Calculated properties

TaPd2 (space group Cmcm, no. 63) / DFT (r2SCAN) (remark: the magnetic order is undecided) / magnetization M: 0.1 μ_B/atom
orthorhombic SrRuO3 / DFT-PBEsol / shear modulus: 80 GPa / E: 202 GPa [measured: shear modulus = 60.1 GPa (sound velocities), Young's modulus = 161 GPa (sound velocities)]
Gd7ScSi6O24 (space group R3, no. 146) / DFT (r2SCAN) / density: 5.87 g/cm3 / formation energy with respect to competing phases: 57 meV atom⁻¹ / E_coh: 6.82 eV atom⁻¹
Ga4AsPS3 (space group Pca21), Ge on As's site / the study of a defect (r2SCAN+rVV10, against HSE06's band edges, with one trapped carrier's self-interaction removed) / mid-gap defect formation energy in the most favourable chemical-potential limit: 0.72 eV
ZrRuTe (space group F-43m, no. 216) / DFT (r2SCAN) / density: 8.53 g/cm3 / formation energy with respect to competing phases: -53 meV atom⁻¹ / E_coh: 5.58 eV atom⁻¹
BaMgH3Cl (space group Pnma, no. 62) / r2SCAN0 / volume per atom: 18 Å³ per atom
cubic SrSnO3 (space group Pm-3m, no. 221), (211) face / DFT (r2SCAN) / γ_surf: 1.5 J m⁻²
RhAuSn2 (space group Pmma, no. 51), (011) face / learned potential, on a structure that it relaxed and DFT didn't / adsorption energy of CO predicted by a machine-learned interatomic potential on its own optimized structure, with no DFT optimization: -1.42 eV